Simulation summary

Task: estimate the DFT-PBEsol result for hafnium disilicide (HfSi2) in P6/mmm, hexagonal.
Answer: atomic volume 16 A^3/atom
Experimentally, HfSi2 (Cmcm) has a volume of 16.23 Å³/atom (diffraction).

Q: What does DFT-PBEsol give for ZnGeCSe in I212121, orthorhombic (biaxial ε∥ = +3%, (100) plane)?
A: The atomic volume is 17 A^3/atom.

Q: What does DFT (LDA) give for RuPt in P4/mmm, tetragonal (biaxial ε∥ = +1.6%, (001) plane)?
A: The N(E) within ~0.2 eV of EF is 1.326 states/eV per atom, the avg. Fermi velocity vF is 4.851 10⁵ m/s and the mean in-plane stress (negative in compression) is 7.017 GPa.

Q: What does DFT-PBEsol give for NbWSe4 in P-6m2 (on the lattice of NbWS4)?
A: The N(E) within ~0.2 eV of EF is 0.458 states/eV per atom.

Task: estimate the DFT (LDA) result for CoFe in Pm-3m (-1% uniaxial strain along [111]).
Answer: magnetization M 2.1 μ_B/atom
Measurements on unstrained CoFe (CsCl type (B2), Pm-3m) find a saturation moment per atom of 2.35 μB (atomically ordered).

Q: What does r²SCAN+rVV10 give for In3AlP4 in R3m, rhombohedral (+2% biaxial (0001) strain at constant perpendicular cell length)?
A: The calculated band-gap energy is 1.3 eV.
As measured, In3AlP4 (alloy, P63mc) has a band gap of 2.05 eV (nanostructure, 300 K, cathodoluminescence).

Q: What does GLLB-SC give for WMoTe4 in P-3m1 (+1.6% biaxial strain in the (0001) plane) (remark: doubtful)?
A: The harmonic mean of the directional hole effective masses is 1.461 m0.

Q: What does PET-OMAD-S (machine-learned potential) give for GaAlSb2 in P-4m2 (at 2 GPa) (remark: without LO-TO splitting)?
A: The highest optical phonon frequency at Γ is 336 cm^-1.